DFT results

InGaAl2O6 (space group Cm) by DFT (PBEsol) -> formation energy -2.41 eV per atom
VW₂NbS₈ (space group Pmm2, no. 25) by optB88-vdW (remark: doubtful) -> largest spin moment on one atom 0.000 μB
PbCdSSe (space group R3m, no. 160), (11-20) face, 4.0 Å thick by DFT-LDA -> computed smallest direct gap 2.072 eV
GaAlNAs (space group P3m1), (11-20) surface, 5.3 Å film by DFT (PBEsol) -> electron affinity 4.20 eV
antifluorite magnesium germanide (space group Fm-3m, no. 225) by DFT-LDA -> shear modulus (Hill average) 47.94 GPa, Young's modulus (Hill average) 112.8 GPa, elastic constant C11 122.4 GPa, elastic constant C12 25.80 GPa, elastic constant C44 47.69 GPa, Poisson's ratio (Hill average) 0.176 [experiment: shear modulus = 46.9 GPa (single crystal, isotropic average of measured single-crystal elastic constants), C11 = 118 GPa (single crystal, 298 K, adiabatic), C12 = 23 GPa (sound velocities), C44 = 46.5 GPa (sound velocities)]
MnFe₃B₂ (space group Fmm2, no. 42) by DFT-LDA -> computed band gap 0.00 eV
ordered Mg₀.₅Zn₀.₅O (space group P3m1, no. 156), (11-20) face, 6.6 Å thick by PBEsol+D3 -> ionization potential 5.60 eV
GeBi₂Te₄ (space group R3m, no. 160), free-standing 2D crystal, 1L by rev-vdW-DF2 -> computed band gap 0.38 eV [experiment: bulk GeBi2Te4 (trigonal, R-3m): band gap = 0.19 eV]